Simulation summary

monoclinic Ge$_{2}$SiN$_{4}$ (space group Cc, monoclinic) by PBE → volume 11 Å³/atom
tetragonal Zn$_{2}$TeS (space group P$\bar{4}$m2, tetragonal) by Stillinger-Weber (force field) → volume 24 Å³/atom
rock-salt SrS by PET-OMat-S+D3(BJ) (machine-learned potential) → volume 27 Å³/atom; vs lab value: volume 27.14 Å³/atom (diffraction)
tetragonal Ni$_{12}$CoFeMn$_{2}$ (space group I4/mmm, tetragonal) by PET-OMat-S (machine-learned potential) → volume 11 Å³/atom
low quartz (SiO$_{2}$) by PBEsol → volume 13 Å³/atom; vs lab value: volume 12.62 Å³/atom (diffraction)
hexagonal Mn$_{6}$YSi$_{4}$Ge$_{2}$ (space group P6/mmm, hexagonal) by PBE → volume 14 Å³/atom
rhombohedral InSc$_{4}$N$_{5}$ (space group R$\bar{3}$m, rhombohedral) by LDA → volume 11 Å³/atom
NaCl (space group I4/mmm) by PET-OMat-S (machine-learned potential) → volume 23 Å³/atom; vs lab value: NaCl (Fm-3m): volume 21.99 Å³/atom (293 K, diffraction)
tetragonal La$_{3}$Te$_{2}$S (space group I4/mmm, tetragonal) by r2SCAN+D3(BJ)-ATM → volume 31 Å³/atom
monoclinic SnHf$_{3}$Se$_{2}$S$_{6}$ (space group C2/m, monoclinic) by r2SCAN+D3(BJ) → volume 24 Å³/atom
hexagonal PtBaSb (space group P$\bar{6}$m2, hexagonal) by PBE → volume 31 Å³/atom
orthorhombic TaTlS$_{3}$ (space group Pnma, orthorhombic) by PET-OMat-S (machine-learned potential) → volume 25 Å³/atom; vs lab value: volume 22.97 Å³/atom (diffraction)
ZrSiC2 (space group P3m1) by PBEsol → volume 13 Å³/atom
K3Pb (space group Pm-3m) by PBEsol → volume 45 Å³/atom
In6AlGaTe7S (space group Cm) by PBE (remark: doubtful) → volume 31 Å³/atom
tetragonal TiZrSr$_{2}$O$_{6}$ (space group I4/m, tetragonal) by PET-OMat-S (machine-learned potential) → volume 13 Å³/atom